DFT results

Task: estimate the r2SCAN+rVV10 result for HgSn2Ge12As2 in P-3m1, trigonal.
Answer: cell volume per atom 24 Å³/atom

Task: estimate the r2SCAN meta-GGA result for ZrPt3 in P6_3/mmc, hexagonal.
Answer: cell volume per atom 16 Å³/atom
When ZrPt3 (Pm-3m) is measured, the volume is 15.88 Å³/atom (diffraction).

Q: What does r2SCAN meta-GGA give for Th3Si4 in Immm, orthorhombic?
A: The cell volume per atom is 23 Å³/atom.

Q: What does r2SCAN meta-GGA give for Zr3C2Bi2 in R-3m, rhombohedral?
A: The cell volume per atom is 20 Å³/atom.

Task: estimate the r2SCAN meta-GGA result for TiGe2O6 in C2/c, monoclinic.
Answer: cell volume per atom 13 Å³/atom

Task: estimate the r2SCAN+rVV10 result for CaAgSCl in Pnma, orthorhombic.
Answer: cell volume per atom 24 Å³/atom

Q: What does r2SCAN meta-GGA give for K3Sc3PoSe5 in P-62m, hexagonal?
A: The cell volume per atom is 27 Å³/atom.

Task: estimate the r2SCAN meta-GGA result for Pt3Be in Pm-3m, cubic.
Answer: cell volume per atom 14 Å³/atom